First-principles data

crystal	symmetry	case	experiment	theory	remark	result
potassium barium bismuth oxide KBa2BiO	P4/mmm	-	-	r2SCAN	-	theoretical Eg (direct) 0.543 eV
spinel CdIn2O4	-	-	-	PBEsol	-	birefringence Δn (ne − no) 0.000
ScSbS2	P1	in the unit cell of ScBiS2	-	r2SCAN	-	lowest zone-center optical phonon frequency (negative if imaginary) 48.69 cm^-1
zirconium nitride Zr3N2	R-3c	-	-	r2SCAN	-	basal-plane ρe-ph at room temperature 57.19 micro-ohm cm; phonon resistivity ρph parallel to c at room temperature 30.66 micro-ohm cm; electron-phonon coupling strength λ 0.372; electron mean free path λ (300 K) 5.154 nm
MgMn2Se2Te	Imm2	in the unit cell of MgZn2Se2Te	-	HSE06	without LO-TO splitting	maximum zone-center phonon frequency (no LO-TO splitting) 312 cm^-1
ordered LiCl0.5Br0.5	P-4m2	pressurized to 2 GPa	-	SevenNet-0 (machine-learned potential)	-	volume per atom 21.5 Å³ per atom
BPS4	I222	-	BPS4 (alloy, Ibam): band gap 3.3 eV (UV-vis-NIR spectroscopy)	GW (G0W0@r2SCAN)	-	theoretical Eg (direct) 4.055 eV
calcium gallium oxide CaGa2O4	P2_1/m	-	-	M05	-	theoretical band gap Eg 6.04 eV